DFT results

| crystal | symmetry | case | functional | volume per atom [A^3/atom] | observed |
|---|---|---|---|---|---|
| Pd₄Zn₂AgSn | P4/mmm, tetragonal | - | r2SCAN+SOC | 15 | - |
| Bi2Te3-type In₂Te₃ | - | +1.5% uniaxial strain along [11-20] | rVV10 | 32 | unstrained In2Te3 (F-43m): volume = 35.18 Å³/atom (diffraction) |
| BaCaAuAg | F-43m | - | PBEsol | 27 | - |
| Ti₆AgSn₂ | P6̄2m, hexagonal | - | HSEsol | 18 | - |
| AcScTeO₆ | P312, trigonal | -2% uniaxial strain along [0001] | r2SCANh | 15 | - |
| Na3LiH4Se4 | P1 | - | r2SCAN | 23 | - |
| HfNbSi₂C₄ | P3m1, trigonal | - | r2SCAN | 13 | - |
| GeB₂Se₄ | I422, tetragonal | - | PET-OMat-S (machine-learned potential) | 20 | - |
| SrCu₂O₂ | I4₁/amd, tetragonal | -0.8% uniaxial strain along [110] | CHGNet 0.3.0 (machine-learned potential) | 15 | - |
| ordered AlP₀.₂₅As₀.₇₅ | P4̄m2, tetragonal | - | PBEsol | 22 | - |
| TeSnO₄ | P2₁3, cubic | - | r2SCAN | 17 | - |
| Pb₄SnSe₂Te₃ | R3m, rhombohedral | -4.5% biaxial strain in the (0001) plane | GFN1-xTB (tight binding) | 27 | - |